1. tetragonal CeIrGe (I41md, No. 109): r2SCAN density 10.35 g/cm³, energy above competing phases 46 meV/atom, cohesive energy 5.88 eV/atom, states at Fermi level 1.24 per eV per atom
2. rhombohedral Sr2BeN2 (R-3m, No. 166): r2SCAN calculated band gap 1.34 eV
3. GeF2 (P212121): r2SCAN volume 16.3 Å³/atom [experimental value: volume 16.73 Å³/atom (diffraction)]
4. orthorhombic Cs2SiP2 (Ibam, No. 72): HSEsol magnetic moment 0.00 μB/atom
5. half-Heusler ScPtSb: r2SCAN bulk modulus 124 GPa
6. tetragonal Ba2CoTaO6 (P4/mbm, No. 127): r2SCAN+U density 7.52 g/cm³, energy above competing phases 13 meV/atom
7. rhombohedral NaSiH3 (R3m, No. 160): r2SCAN formation energy -0.05 eV/atom
8. orthorhombic Ag3PS4 (Pmn21, No. 31): r2SCAN+rVV10 shear modulus 14 GPa, Young's modulus 40 GPa
9. orthorhombic Ca2CoNiSi6 (Amm2, No. 38): derived from the RPA on formation and cohesion (on PBEsol's orbitals) formation energy per Ca atom by the RPA -1.99 eV
10. orthorhombic LiAuIn2 (Cmcm, No. 63): r2SCAN density 8.33 g/cm³, cohesive energy 2.84 eV/atom, states at Fermi level 0.282 per eV per atom
11. Y2CdS4 thiospinel: r2SCAN magnetic moment 0.00 μB/atom
12. orthorhombic LaYAl2O6 (Imm2, No. 44): HSE06 calculated band gap 5.76 eV
13. tetragonal CsMnCrTe2 (I-4m2, No. 119): HSE06 calculated least direct gap 1.60 eV
14. monoclinic SrMnOF4 (P21/m, No. 11): r2SCAN+U magnetic moment 0.00 μB/atom
15. monoclinic FeNiP4 (P21, No. 4): HSE06 calculated band gap 1.03 eV
16. langasite-type La3Zn3Ge2SbO14: HSE06 magnetic moment 0.00 μB/atom